Simulation summary

[RPBE] titanium tantalum carbide TiTaC [P3m1]: density of electronic states g(E) within roughly 0.2 eV on either side of the Fermi level = 0.960 states/eV per atom, average Fermi velocity = 2.699 10⁵ m/s
[LDA] rutile MoO2, under uniaxial strain of -3% in the [110] direction, other dimensions fixed: density of electronic states g(E) within roughly 0.2 eV on either side of the Fermi level = 0.772 states/eV per atom, spin polarization near the Fermi level = 24.93 %, maximum spin magnetic moment on a single atom = 1.314 μB
[LDA] rock-salt TiC, pressure: 8 GPa: density of electronic states g(E) within roughly 0.2 eV on either side of the Fermi level = 0.143 states/eV per atom
[WC] CoNiO4 [R-3m], -4.5% uniaxial strain along [11-20]: density of electronic states g(E) within roughly 0.2 eV on either side of the Fermi level = 0.369 states/eV per atom, spin polarization near the Fermi level = -75.11 %, maximum spin magnetic moment on a single atom = 0.765 μB
[PBE] NiCu3 [Pmmm], on the lattice of PtCu3 (remark: doubtful): density of electronic states g(E) within roughly 0.2 eV on either side of the Fermi level = 0.563 states/eV per atom
[PBEsol] Fe2Pt2Ni3 [I4/mmm]: density of electronic states g(E) within roughly 0.2 eV on either side of the Fermi level = 1.266 states/eV per atom, spin polarization near the Fermi level = -68.52 %, maximum spin magnetic moment on a single atom = 2.808 μB
[LAK] ordered TiSi0.75Ge0.25 [Cmmm]: density of electronic states g(E) within roughly 0.2 eV on either side of the Fermi level = 0.474 states/eV per atom
[r2SCAN] hafnium vanadium platinum silicide Hf2VPtSi4 [Pm], +2% [100] uniaxial strain: density of electronic states g(E) within roughly 0.2 eV on either side of the Fermi level = 0.463 states/eV per atom, strain energy = 2.637 meV per atom, uniaxial stress σ (positive in tension) = 2.598 GPa
[LDA] niobium sulfide NbS2 [P63/mmc], fixed NbSe2 cell: density of electronic states g(E) within roughly 0.2 eV on either side of the Fermi level = 1.048 states/eV per atom
[TPSS] WMo3N4 [P-3m1], +2% biaxial strain in the (0001) plane, other dimensions held: density of electronic states g(E) within roughly 0.2 eV on either side of the Fermi level = 0.388 states/eV per atom
[PBEsol] cobalt hydride CoH [Fm-3m]: density of electronic states g(E) within roughly 0.2 eV on either side of the Fermi level = 0.616 states/eV per atom, average Fermi velocity = 3.583 10⁵ m/s, spin polarization near the Fermi level = -55.06 %, maximum spin magnetic moment on a single atom = 1.113 μB [measured: ordered moment = 1.3 μB (powder, for Co)]
[r2SCAN+rVV10] intermetallic MnRu [Pm-3m] (remark: doubtful): density of electronic states g(E) within roughly 0.2 eV on either side of the Fermi level = 0.494 states/eV per atom, average Fermi velocity = 6.049 10⁵ m/s
[PBE] HfReS2Se2 [P-6m2], +2.4% equibiaxial strain in (0001): density of electronic states g(E) within roughly 0.2 eV on either side of the Fermi level = 0.393 states/eV per atom
[PBE] rubidium tungsten oxide RbW2O6 [Fm-3m]: density of electronic states g(E) within roughly 0.2 eV on either side of the Fermi level = 0.151 states/eV per atom
[r2SCAN] TiW6 [Fmmm], +2.4% biaxial strain in the (001) plane: density of electronic states g(E) within roughly 0.2 eV on either side of the Fermi level = 0.597 states/eV per atom
[r2SCAN+rVV10] AlTaP2Cl2 [P2/m] (remark: doubtful): density of electronic states g(E) within roughly 0.2 eV on either side of the Fermi level = 0.457 states/eV per atom
[PBEsol] Hf3N2S3 [P-62m]: density of electronic states g(E) within roughly 0.2 eV on either side of the Fermi level = 0.193 states/eV per atom
[r2SCAN+rVV10] NbWSe3Te [P3m1]: density of electronic states g(E) within roughly 0.2 eV on either side of the Fermi level = 0.541 states/eV per atom
[PBEsol] MnFeP2S6, isolated sheet: density of electronic states g(E) within roughly 0.2 eV on either side of the Fermi level = 0.757 states/eV per atom, spin polarization near the Fermi level = -3.85 %, maximum spin magnetic moment on a single atom = 3.893 μB
[vdW-DF-cx] zinc tin nitride ZnSnN2 [P-6m2]: density of electronic states g(E) within roughly 0.2 eV on either side of the Fermi level = 0.259 states/eV per atom, average Fermi velocity = 2.863 10⁵ m/s
[LAK] niobium molybdenum nitride Nb3MoN4 [Pmm2], +4.5% [010] uniaxial strain: density of electronic states g(E) within roughly 0.2 eV on either side of the Fermi level = 0.293 states/eV per atom
[PBE] lithium thallium telluride Li3TlTe3 [Pm-3m], +1% biaxial (111) strain at constant perpendicular cell length: density of electronic states g(E) within roughly 0.2 eV on either side of the Fermi level = 0.450 states/eV per atom, strain energy = 1.144 meV per atom, average in-plane normal stress (+ tensile, − compressive) = 0.534 GPa
[PBE] intermetallic AgCu2Sn [Pm], under uniaxial strain of +3.6% in the [001] direction, other dimensions fixed: density of electronic states g(E) within roughly 0.2 eV on either side of the Fermi level = 0.259 states/eV per atom, uniaxial stress σ (positive in tension) = 3.211 GPa
[PBE+SOC] vanadium niobium nitride VNbN2 [P3m1], pressure: 1.5 GPa: density of electronic states g(E) within roughly 0.2 eV on either side of the Fermi level = 0.545 states/eV per atom, average Fermi velocity = 2.675 10⁵ m/s